Crystal	Symmetry	Case	observed	Functional	Result
Zn2NaBO3F2	C2, monoclinic	at p = 5 GPa	-	HSE06@PBE	calculated smallest direct gap 6.037 eV
Ta8CN7	Pm, monoclinic	-	-	PET-MAD-S 1.6 (machine-learned potential)	formation energy -0.87 eV/atom
ordered YIn0.5Ga0.5O3	P-6m2, hexagonal	[11-20], [0001] shear strain component = +1.2%	-	DFT (r2SCAN)	calculated smallest direct gap 2.943 eV
Pt-Cu-Ga compound PtCuGa2	P4/mmm, tetragonal	-	-	PET-OMat-S (machine-learned potential)	formation energy -0.29 eV/atom
Ni4N	Pm-3m	-1% biaxial strain in the (110) plane	-	DFT-PBE	density of states within about 0.2 eV of the Fermi level 1.567 states/eV per atom; spin polarisation near the Fermi level -59.72 %; largest spin moment on one atom 0.704 μB; energy relative to the unstrained cell 1.230 meV/atom; mean in-plane stress, positive in tension -2.383 GPa
Ag-Cu-Sn compound Ag3Cu3Sn2	Pmm2, orthorhombic	+1% biaxial strain parallel to (001)	-	DFT (LDA)	density of states within about 0.2 eV of the Fermi level 0.255 states/eV per atom; mean in-plane stress, positive in tension 1.325 GPa
ordered InGa0.5Al0.5S3	R3, rhombohedral	-	-	HSE06@PBE	calculated smallest direct gap 2.116 eV
ordered W0.5Mo0.5O3	P4/mmm, tetragonal	at p = 3 GPa	-	DFT-PBE	change in volume -1.313 %
calcium magnesium iron hydride (CaMgFeH6)	F-43m, cubic	-	-	DFT-PBEsol	formation energy -0.48 eV/atom
BSbO4	P6_422, hexagonal	-	-	PBEsol+D3	energy relative to the P3121 structure 226.7 meV/atom
cuprite Cu2O	-	+2.4% (001) biaxial strain, out-of-plane dimension fixed	unstrained Cu2O (cuprite, Pn-3m): band gap = 2.17 eV	HSE03	calculated smallest direct gap 1.661 eV
InGaScAlO6	R3	-3% uniaxial strain along [0001]	-	DFT-PBE	energy relative to the unstrained cell 7.084 meV/atom; uniaxial stress, positive in tension -6.689 GPa